Calculated properties

DFT-r2SCAN run on Ga2Al3O8 (C2/m), S replacing O (site 1 of 3), 1/16 substitution finished: cell length a = 10.17 angstrom, b lattice parameter = 5.801 angstrom, c-axis lattice parameter = 4.874 angstrom, average bond length at the dopant site (4 nearest neighbors) = 2.335 angstrom, relative change in volume per atom = 6.058 %
DFT-PBEsol run on Mg3Au2In(110) surface (Pmc21), t_film = 7.9 Å finished: electron work function = 3.96 eV
optB88-vdW run on cubic Hf3N4 (I-43d), Li substituting for Hf, 1 in 12 (remark: doubtful: it includes the strain energy of another functional's geometry) finished: substitution energy E_sub = 5.68 eV
SOGGA run on TaCoNiAl(110) surface (F-43m), t_film = 6.3 Å (remark: doubtful: it includes the strain energy of another functional's geometry) finished: specific surface energy = 2.37 J m-2
PET-OMat-S (machine-learned potential) run on Hf6Sb2As (P-62m) (remark: without LO-TO splitting) finished: highest Γ-point phonon frequency = 260 cm-1
DFT-r2SCAN run on Sc3Se(001) surface (Cmcm), t_film = 8.5 Å finished: specific surface energy = 1.50 J m-2
DFT-r2SCAN run on In7GaAsSb7 (Cm), neutral As-on-In antisite (site 7 of 7), 48-atom cell (remark: doubtful) finished: total magnetic moment per cell = 0.444 Bohr magnetons, maximum local spin moment = 0.070 Bohr magnetons
DFT-r2SCAN run on In4AlAs3Sb2 (R3m), Se replacing Sb (next to 4 In), 1/8 substitution finished: cell length a = 4.383 angstrom, c-axis lattice parameter = 53.91 angstrom, average bond length at the dopant site (4 nearest neighbors) = 2.767 angstrom, relative change in volume per atom = -0.145 %
r2SCAN+D3(BJ) run on NiSe2 (P-3m1) finished: V/N = 17.9 Å3/atom [experiment: NiSe2 (Pa-3): volume 17.65 Å³/atom (diffraction)]
DFT-HSE06 run on Pb6SnS7 (R-3) finished: ΔH_f = -0.54 eV/atom
DFT-r2SCAN run on Mg2Pd5P2 (P4/mmm), Li substituting for Pd (14-fold site), 1 in 20 finished: density of states N(E) averaged over approximately E_F ± 0.4 eV = 0.230 states/eV per atom
DFT-HSE06 run on Sc2FeCo3, (10-10) film, ~8 Å thick, indexed on the ordered crystal's axes, outermost Sc replaced by Zr (remark: doubtful) finished: electron work function = 3.69 eV